Computed values

| crystal | symmetry | case | functional | result | experiment |
|---|---|---|---|---|---|
| Si2CGe | P3m1, #156 | (11-20) surface plane, 6.8 Å film | PET-OMAD-S (machine-learned potential) | surface energy γ 0.55 J/m2 | - |
| Ba2N | R-3m, #166 | - | PBEsol | unit-cell parameter a 3.950 Å; unit-cell edge length c 22.49 Å; D_calc 4.733 g/cm3; mean nearest-neighbour (NN) spacing 2.724 Å; shortest interatomic distance 2.724 Å | a = 4.029, c = 22.425 Å (293 K, diffraction) |
| Si2GeO6 | C2 | - | rigid-ion Morse (force field) | atomic volume 13.7 Å³/atom | - |
| Al5GaSe3S3 | - | 2D sheet | PBEsol | ΔE_f -0.67 eV per atom | - |